DFT results

C$_{2}$SiTi in #160, +1% uniaxial strain parallel to [0001] by WC => volume 11.7 Å3/atom
AgCdY$_{2}$ in #123, ε$_{biax}$ = -1.2% in the (001) plane by r²SCAN => volume 24.8 Å3/atom
Mg$_{5}$O$_{6}$Zn in #187, at 4 gigapascals by LDA => volume 10.6 Å3/atom
IrNiPtSi$_{3}$ in #160 by r²SCAN => volume 14.9 Å3/atom
Ruddlesden-Popper F$_{7}$K$_{3}$Zn$_{2}$, ε$_{biax}$ = +2.4% in the (100) plane by PET-MAD-S 1.6 (machine-learned potential) => volume 14.9 Å3/atom [lab value: unstrained F7K3Zn2 (I4/mmm): volume 14.54 Å³/atom (diffraction)]
CaCuSn in #129 by PET-OMat-S (machine-learned potential) => volume 23.5 Å3/atom
antiperovskite Sr3NSb in Pm-3m, -1% biaxial strain in the (001) plane by SevenNet-l3i5 (machine-learned potential) => volume 28.1 Å3/atom
AgCl$_{6}$LuRb$_{2}$ in #225 by rSCAN => volume 29.1 Å3/atom
CuGa$_{2}$Pd$_{2}$Sc in #164 by r²SCAN => volume 15.5 Å3/atom
Se$_{4}$Te$_{4}$VW$_{3}$ in #25 by r²SCAN+rVV10 => volume 23.2 Å3/atom
AlCuY in #189 by OFR2 => volume 18.6 Å3/atom
HfMoN$_{3}$Zr in #186 by OFR2 => volume 11.0 Å3/atom
Ge$_{2}$O$_{8}$ScTa in #82 by PBEsol => volume 9.9 Å3/atom
ScIn2AlN4 in Amm2, at 12 GPa by PET-MAD-S 1.6 (machine-learned potential) => volume 13.0 Å3/atom
InIrRuTi in #216 by PET-OMAD-S (machine-learned potential) => volume 15.2 Å3/atom
InMnGaF6 in P312 by PBEsol => volume 16.3 Å3/atom
Hg$_{2}$SSe$_{4}$TeZn$_{4}$ in #5 by Stillinger-Weber (force field) => volume 24.9 Å3/atom
beryllium telluride in #164 by SCAN+rVV10 => volume 23.6 Å3/atom
S$_{2}$Se$_{4}$Sn$_{2}$Zr in #12, at 1 gigapascals by rev-vdW-DF2 => volume 24.8 Å3/atom
α-quartz germanium(IV) oxide in #152 by PBEsol => volume 13.6 Å3/atom [lab value: volume 13.54 Å³/atom (298 K, diffraction)]
AuPdPt$_{10}$ in #12 by HSE06 => volume 15.3 Å3/atom
Cd$_{2}$MgSe$_{5}$Zn$_{2}$ in #119 by r²SCAN => volume 25.8 Å3/atom
CdMg$_{2}$Se$_{4}$Zn in #8, ε$_{biax}$ = +2% in the (010) plane by LDA => volume 25.8 Å3/atom
WC-type ruthenium monoboride by PET-OMAD-S (machine-learned potential) => volume 9.9 Å3/atom